Q: What does r²SCAN+D3 give for NdScO3 (Pnma, orthorhombic) (remark: 4f levels left out)?
A: The theoretical energy band gap is 4.94 eV.
When NdScO3 (Pnma) is measured, the optical gap is 5.52 eV (extrapolated as a direct edge, at an unstated temperature, by spectroscopic ellipsometry, on a film).

Task: estimate the HSEsol result for scheelite LiLuF4.
Answer: ΔHf -3.92 eV/atom

Q: What does optB88-vdW give for K2ZnSn2Se6 (P4/ncc, tetragonal)?
A: The lattice parameter along the a axis is 8.194 Å and the lattice parameter c is 19.803 Å.
In the lab, K2ZnSn2Se6 (P4/ncc) shows a = 8.151, c = 19.57 Å (293 K, diffraction).

Q: What does PBE give for CrP4 (C2/c, monoclinic)?
A: The ΔHf is -0.32 eV/atom.

Q: What does r²SCAN+D4 give for ScPd (Pm-3m)?
A: The ΔHf is -0.91 eV/atom.
In experiments on ScPd (Pm-3m), the formation enthalpy is -178.6 kJ/mol (powder, direct synthesis calorimetry).

Task: estimate the PBE+D3 result for hcp Co (P63/mmc, hexagonal).
Answer: magnetization M 1.59 μB per atom
In the lab, Co (P63/mmc) shows a saturation moment per atom of 1.716 μB (saturation value at 0 K).

Task: estimate the rev-vdW-DF2 result for Cs3Sb2Br9 (P-3m1).
Answer: volume per atom 37.0 Å³/atom
In the lab, it shows a volume of 37.80 Å³/atom (diffraction).

Task: estimate the r²SCAN+D4 result for LaNiO2 (P4/mmm).
Answer: elastic stiffness c33 264 GPa, elastic stiffness c44 48.5 GPa and elastic stiffness c66 91.1 GPa

Task: estimate the G0W0 from PBE result for Zn2P2S6 (C2/m, monoclinic) (based on the r²SCAN-rVV10 crystal structure).
Answer: theoretical energy band gap 3.23 eV
Experimentally, it has an optical gap of 3.4 eV.

Task: estimate the MACE-MPA-0 (a learned potential that was trained on PBE), at its own relaxed structure and not DFT's result for ZB InP.
Answer: ΔHf -0.23 eV/atom
In the lab, it shows a formation enthalpy of -85 kJ/mol (cubic).

Q: What does HISS give for iridarsenite (IrAs2) (geometry: r2SCAN)?
A: The theoretical Eg^dir is 1.92 eV.

Task: estimate the LAK result for hübnerite (MnWO4).
Answer: ΔHf -2.42 eV/atom
As measured, MnWO4 (P2/c) has a formation enthalpy of -1306 kJ/mol (298 K).

Task: estimate the revPBE result for SrFe2As2 (I4/mmm, tetragonal).
Answer: volume per atom 19.6 Å³/atom
Experiment gives it a volume of 19.04 Å³/atom (diffraction).

Q: What does HSE06 give for Ta2AlC MAX phase (remark: without LO-TO splitting)?
A: The top zone-centre optical mode is 691 cm⁻¹.

Task: estimate the r2SCAN result for PdGa (P213, cubic).
Answer: vL 4.73 km s⁻¹, transverse elastic wave velocity 2.37 km s⁻¹ and θD 323 K

Task: estimate the optB88-vdW result for tiemannite (HgSe).
Answer: long-wavelength transverse optical (TO) phonon frequency 115 cm⁻¹
Experimentally, HgSe (F-43m) has a zone-centre TO phonon of 130 cm⁻¹ (zinc blende, 298 K, resonance Raman scattering).